First-principles data

DFT-HSE06 run on Ga4Fe4N (space group I4/mmm) (remark: doubtful) finished: calculated E_gap = 0.00 eV
HSE06+D3 run on Ga7AlTe3Se5 (space group #156), pressure: 8 GPa finished: average volume per atom = 22.7 Å3/atom
LAK run on Ta5Os (space group #123) finished: density of states N(E) averaged over approximately EF ± 0.2 eV = 0.650 states/eV per atom
r²SCAN+SOC run on ScPo (space group #194) finished: calculated E_gap = 0.00 eV
DFT-r2SCAN run on Sr2TaNbN2O4 (space group #103), pressure: 2.5 GPa (remark: doubtful) finished: direction-averaged hole mass mh (harmonic mean) = 0.512 m_0
vdW-DF2 run on ZnY2GeN4 (space group #121) finished: C13 = 83.35 GPa, C33 = 132.2 GPa, C44 = 36.78 GPa, Poisson's ratio (Voigt–Reuss–Hill average) = 0.353, longitudinal acoustic velocity (polycrystalline average) = 5.422 km s⁻¹, transverse elastic wave velocity in the polycrystal = 2.586 km s⁻¹
DFT-r2SCAN run on AlW4 (space group #87) finished: density of states N(E) averaged over approximately EF ± 0.2 eV = 0.442 states/eV per atom, polycrystalline shear modulus in the Voigt-Reuss-Hill approximation = 136.2 GPa, polycrystalline Young's modulus (Hill) = 349.4 GPa, C11 = 439.8 GPa, C12 = 156.8 GPa, C13 = 196.2 GPa
MN15 run on monoclinic ZrO2 (space group P21/c), +6.75% shear strain between [100] and [010] finished: calculated minimum direct band gap = 7.090 eV; vs observed: unstrained ZrO2 (monoclinic, P21/c): smallest direct gap 5.3 eV (electron energy loss spectroscopy)